We ran DFT-r2SCAN on a neutral O monovacancy in La2FeZnO6 in R-3 (40-site supercell) and found that its avg. 1NN radial relaxation around the defect (+ outward, − inward) is 0.065 angstrom and its max. displacement of host atoms is 0.636 angstrom.

We ran DFT-r2SCAN on Zr3O2(10-11) surface in R-3c (6.9 Å slab) and found that its electron work function is 2.94 eV.

We ran PET-OMat-S (machine-learned potential) on Mn3ReO6(010) surface in P21/c (10.5 Å slab) (remark: not the ground state) and found that its specific surface energy is 0.70 J/m².

When Cu-site Fe (4-fold site) in La2PdCu3Al4 in C222 (on 1 of 9 sublattice sites) is calculated with SevenNet-0 (machine-learned potential), the substitution energy E_sub is 0.34 eV.

When Y2PdAuAl4(010) surface in Amm2 (10.9 Å slab) is calculated with r2SCAN+rVV10, the specific surface energy is 1.70 J/m².

When hexagonal YGaO3 in P63cm is calculated with GLLB-SC, the computed width of the largest electronic gap close to EF is 5.609 eV and the computed E_gap (HOMO-LUMO) is 5.609 eV.

When BaLa3 in R-3m is calculated with DFT-r2SCAN, the volume per atom is 41.4 Å^3/atom.

We ran AM05 on LaScZn2(110) surface in P4/mmm (7.3 Å slab) (remark: doubtful: it includes the strain energy of another functional's geometry) and found that its specific surface energy is 1.24 J/m².

When Pt4AuCu(110) surface in P4/mmm (7.8 Å slab) is calculated with DFT-HSE06, the electron work function is 5.53 eV.

As measured, undoped Sr2SnO4 (Cmce) has an optical gap of 4.6 eV (roughly, at an unstated temperature, by optical absorption). When a neutral Sn vacancy in Sr2SnO4 in Pbam (28-atom cell) is calculated with GW (G0W0@HSE06) (remark: doubtful), the computed width of the largest electronic gap close to EF is 2.530 eV.

Experimentally, NbRh (P4/mmm) has a volume of 15.38 Å³/atom (diffraction). When NbRh in P21/m is calculated with MACE-MPA-0 (machine-learned potential), the volume per atom is 16.1 Å^3/atom.

We ran DFT-HSE06 on Zn substituting for Cu in ScCu4In in F-43m (1 in 16) and found that its substitution energy E_sub is 0.24 eV.

Experiment gives Sn2TiO4 (P42/mbc) an optical gap of 1.5 eV (roughly, the onset of the photovoltage, at an unstated temperature, by surface photovoltage spectroscopy, on a powder). We ran DFT (LDA) on Sn2TiO4 in P42/mbc and found that its computed width of the largest electronic gap close to EF is 0.963 eV and its computed E_gap (HOMO-LUMO) is 0.963 eV.

We ran DFT-r2SCAN on Al5InP2As3Sb in Pmm2 and found that its mean separation ⟨d⟩ between aluminum and its 4 closest neighbors is 2.479 angstrom.

We ran r2SCAN+D3(BJ)-ATM on Mg4VO5(001) surface in I4/m (8.5 Å slab) (remark: not the ground state) and found that its largest local magnetic moment (spin contribution) is 2.376 μ_B.

When the (11-20) surface of Bi2AsSe in R-3m (10.2 Å film) is calculated with DFT-PBEsol (remark: doubtful), the electron work function is 4.32 eV.

When IrRhGe4(110) surface in I41/amd (6.2 Å slab) is calculated with DFT-PBEsol, the density of states within about 0.2 eV of the Fermi energy is 0.505 states/eV per atom.

When Pb2CdSnSe4 in P2/m is calculated with DFT-r2SCAN, the lattice parameter along the a axis is 7.348 angstrom, the b is 4.247 angstrom and the lattice parameter c is 7.392 angstrom.

When Y substituting for La (next to 4 Fe and 10 Sn) in La3Fe2Sn7 in P2/m (1 in 6) is calculated with DFT-r2SCAN (remark: doubtful: it includes the strain energy of another functional's geometry), the substitution energy E_sub is 0.67 eV.

We ran DFT (LDA) on Na3Ba2CaSb2Bi in Amm2 (remark: doubtful: it includes the strain energy of another functional's geometry) and found that its enthalpy of mixing ΔH_mix from the P-62m end members Na3Ba3Sb2Bi and Na3Ca3Sb2Bi is 2.957 meV atom⁻¹.

When B19 TiPd in Pmma is calculated with HSE12s, the computed VBM–CBM gap is 0.00 eV.

We ran DFT-r2SCAN on Mg3Zn2STe4 in Cm and found that its computed VBM–CBM gap is 1.23 eV.

We ran optB88-vdW on a neutral Cu vacancy (9-fold site) in Cu2Te in C2/m (24-atom cell) and found that its density of states within about 0.4 eV of the Fermi energy is 0.249 states/eV per atom.

When Sr2SeBr2 in R-3m is calculated with rVV10 (remark: without LO-TO splitting), the top zone-centre optical mode is 171 cm^-1.